| crystal | space group | system | method | remark | result | experiment |
|---|---|---|---|---|---|---|
| C14H4Se12 | #4 | with the lattice vectors of C14H4S12 | mTASK | - | orientationally averaged effective hole mass (harmonic average) 0.954 m_0 | - |
| AgAuAl2S4 | #17 | with the lattice vectors of AgAuGa2S4 | PBEsol | doubtful | orientationally averaged effective hole mass (harmonic average) 0.733 m_0 | - |
| RbCuF6 | #166 | - | rSCAN | - | orientationally averaged effective hole mass (harmonic average) 4.930 m_0 | - |
| MgHgZnCdS4 | #8 | - | PBEsol | - | orientationally averaged effective hole mass (harmonic average) 0.294 m_0 | - |
| C3H12InN | #160 | - | SCAN+rVV10 | doubtful: it relaxed to a cell whose proportions differ from the given one's by over 8% | orientationally averaged effective hole mass (harmonic average) 1.716 m_0 | - |
| ZnAl4As4S | R3m | - | rSCAN | - | orientationally averaged effective hole mass (harmonic average) 0.333 m_0 | - |
| caesium hexafluoromanganate(IV) (Cs2MnF6) | #164 | biaxial ε_∥ = -1%, (0001) plane | LDA | doubtful | orientationally averaged effective hole mass (harmonic average) 9.178 m_0 | - |
| CdGeCl4 | #12 | - | LDA | - | orientationally averaged effective hole mass (harmonic average) 1.303 m_0 | - |
| P2SSe2 | C2/m | at 0.5 GPa | r2SCAN+rVV10 | - | orientationally averaged effective hole mass (harmonic average) 0.276 m_0 | - |
| Li2CdSTe | #156 | under biaxial strain of +4.5% in the (0001) plane, other dimensions fixed | WC | - | orientationally averaged effective hole mass (harmonic average) 0.370 m_0; strain energy 21.69 meV/atom; average in-plane stress (tensile positive) 3.346 GPa | - |
| CaCu2O2 | #141 | - | PBEsol | - | orientationally averaged effective hole mass (harmonic average) 0.531 m_0 | - |
| lanthanum scandium oxide (LaScO3) | #156 | - | LDA | - | orientationally averaged effective hole mass (harmonic average) 2.049 m_0 | - |
| TlTaF8 | #38 | - | r2SCAN | doubtful | orientationally averaged effective hole mass (harmonic average) 0.887 m_0 | - |
| post-perovskite magnesium metagermanate | - | biaxial ε_∥ = -1%, (001) plane | LAK | - | orientationally averaged effective hole mass (harmonic average) 1.631 m_0; strain energy 2.916 meV/atom; average in-plane stress (tensile positive) -4.611 GPa | - |
| Cs4Au2AsP | #38 | uniaxially strained by -2.4% along [100] | GLLB-SC | - | orientationally averaged effective hole mass (harmonic average) 1.240 m_0 | - |
| AgAlP2SeS5 | #1 | - | r2SCAN+D3(BJ) | doubtful | orientationally averaged effective hole mass (harmonic average) 0.977 m_0 | - |
| CsNaTlBi | #160 | - | optB86b-vdW | - | orientationally averaged effective hole mass (harmonic average) 0.449 m_0 | - |
| Cs4CuAuAs2 | #12 | - | PBEsol | - | orientationally averaged effective hole mass (harmonic average) 0.860 m_0 | - |
| As4GeS8 | #216 | at p = 4.5 GPa | TASK | - | orientationally averaged effective hole mass (harmonic average) 0.607 m_0; optical transition energy (median) 4.402 eV | - |
| Cd3Hg2Zn3S8 | P3m1 | -1.5% uniaxial strain along [0001] | PBEsol | - | orientationally averaged effective hole mass (harmonic average) 0.265 m_0; strain energy 1.442 meV/atom; tension-positive uniaxial stress -1.273 GPa | - |
| C16H11N3 | #2 | at p = 2 GPa | LDA | - | orientationally averaged effective hole mass (harmonic average) 1.782 m_0 | - |
| 3R-moly disulfide | #160 | - | v2-sregTM | - | orientationally averaged effective hole mass (harmonic average) 0.796 m_0 | MoS2 (2H, P63/mmc): hole mass = 0.8 m_e (in the basal plane, 20 K, ARPES) |
| SrMg2P2O8 | #160 | - | r2SCAN-L | doubtful | orientationally averaged effective hole mass (harmonic average) 4.447 m_0 | - |
| C5H5ClIAs | #11 | at p = 2 GPa | HSE06+D3(BJ) | doubtful | orientationally averaged effective hole mass (harmonic average) 2.065 m_0 | - |
| C8H20Cu2I2N4S4 | #2 | at p = 1 GPa | r2SCAN+D3(BJ) | doubtful: the cell may not be fully relaxed | orientationally averaged effective hole mass (harmonic average) 4.011 m_0 | - |
| Ta3V3N10 | #38 | biaxial ε_∥ = +0.5%, (001) plane | r2SCAN | - | orientationally averaged effective hole mass (harmonic average) 0.480 m_0; strain energy 0.535 meV/atom; average in-plane stress (tensile positive) 1.743 GPa | - |
| InGa3Al4P8 | R3m | - | r2SCAN | - | orientationally averaged effective hole mass (harmonic average) 0.405 m_0 | - |
| CI3F3Si | #12 | - | r2SCAN+D3(BJ)+SOC | - | orientationally averaged effective hole mass (harmonic average) 1.944 m_0 | - |
| SrCaS2O8 | R-3 | +1.6% uniaxial strain along [0001], other dimensions held | WC | - | orientationally averaged effective hole mass (harmonic average) 2.728 m_0 | - |
| caesium hexachlorotantalate (CsTaCl6) | #148 | - | PBEsol | - | orientationally averaged effective hole mass (harmonic average) 2.171 m_0 | - |
| SO2Cl2 | Fdd2 | - | r2SCAN+D3(BJ) | doubtful: it relaxed to a cell whose proportions differ from the given one's by over 8% | orientationally averaged effective hole mass (harmonic average) 5.319 m_0 | - |
| Ag2HgSiS3Se | #8 | - | LDA | doubtful: the gap is so narrow that the bands may be inverted | orientationally averaged effective hole mass (harmonic average) 0.904 m_0 | - |